Calculated properties

- MoZr$_{15}$O$_{32}$ (P1): DFT-r2SCAN calculated band gap 1.80 eV
- AlZr$_{6}$Te$_{2}$ (P$\bar{6}$2m): DFT-r2SCAN calculated band gap 0.00 eV
- Ga$_{2}$Mn$_{6}$C (P4/mmm): DFT-r2SCAN calculated band gap 0.00 eV
- WO$_{8}$P$_{2}$ (C2/m): DFT-HSE06 calculated band gap 3.62 eV
- In$_{2}$Ba$_{3}$O$_{6}$ (I4/mmm): DFT-HSE06 calculated band gap 2.10 eV [experimental value: band gap = 2.8 eV (tetragonal, powder)]
- Cd5RuDy6 (Cmmm, no. 65): DFT-r2SCAN (remark: 4f levels left out) calculated band gap 0.00 eV
- LaAgC$_{2}$O$_{6}$ (Pmc2$_{1}$): DFT-HSE06 calculated band gap 4.29 eV
- Rh$_{3}$NiSr$_{2}$ (R$\bar{3}$m): DFT-r2SCAN calculated band gap 0.00 eV
- Sr12Al14O33 (I-4): G0W0 with spin-orbit coupling calculated band gap 3.59 eV
- BeAg2SiS4 (Pc, no. 7): DFT-HSE06 calculated band gap 3.59 eV
- AgCuHgSiS4 (I-4): DFT-HSE06 calculated band gap 1.46 eV
- Li4GeO4 (Cmcm): DFT-HSE06 calculated band gap 6.19 eV
- MgBiKCl$_{6}$ (P$\bar{3}$1c): DFT-HSE06 calculated band gap 4.95 eV
- Cu$_{2}$SiSe$_{2}$S (Cmc2$_{1}$): DFT-HSE06 calculated band gap 1.90 eV
- tetragonal AISe: DFT-HSE06 calculated band gap 0.93 eV [experimental value: band gap = 1.24 eV (chalcopyrite, direct)]
- CdUO4 (Cmmm): TASK calculated band gap 2.43 eV